sphalerite ZnSe, +2% uniaxial strain along [001]
functional: WC
hole mass (harmonic mean over directions): 0.207 m_e
energy relative to the unstrained cell: 1.144 meV/atom
uniaxial stress, positive in tension: 0.939 GPa
experiment: unstrained ZnSe (zincblende, F-43m): hole mass 0.6 m_e

BN (P-6m2), -3% biaxial strain in the (0001) plane
functional: non-SCC DFTB+LJ (tight binding)
remark: doubtful
hole mass (harmonic mean over directions): 0.857 m_e

cubic BAs
functional: PBEsol
hole mass (harmonic mean over directions): 0.231 m_e
shear modulus (Hill average): 128.0 GPa
Young's modulus (Hill average): 294.7 GPa
elastic constant C11: 277.0 GPa
elastic constant C12: 72.88 GPa
experiment: shear modulus 128 GPa (zinc blende, single crystal, from measured elastic constants), Young's modulus 388 GPa (cubic, single crystal), C11 285 GPa (cubic, single crystal, 298 K), C12 79.5 GPa (cubic, single crystal, 298 K)

GaAlN2 (P3m1), +1.2% biaxial strain in the (0001) plane
functional: PBEsol
hole mass (harmonic mean over directions): 0.989 m_e
shear modulus (Hill average): 110.9 GPa
Young's modulus (Hill average): 276.4 GPa
elastic constant C11: 341.3 GPa
elastic constant C12: 115.4 GPa

BaSrMo2O8 (I-4)
functional: PBEsol
hole mass (harmonic mean over directions): 2.675 m_e
shear modulus (Hill average): 28.82 GPa
Young's modulus (Hill average): 75.63 GPa
highest zone-centre vibration of the computed cell: 886.1 cm⁻¹
energy of mixing from BaMoO4 and SrMoO4 in the I41/a structure: 7.617 meV/atom
Poisson's ratio (Hill average): 0.312

HgCsF3 (Pm-3m), on the lattice of CsCdF3
functional: optB88-vdW
remark: doubtful
hole mass (harmonic mean over directions): 0.799 m_e

TiPbO3 (P4mm)
functional: LDA
hole mass (harmonic mean over directions): 0.463 m_e

B1 LiF, +0.5% biaxial strain in the (111) plane
functional: revPBE
remark: doubtful
hole mass (harmonic mean over directions): 2.376 m_e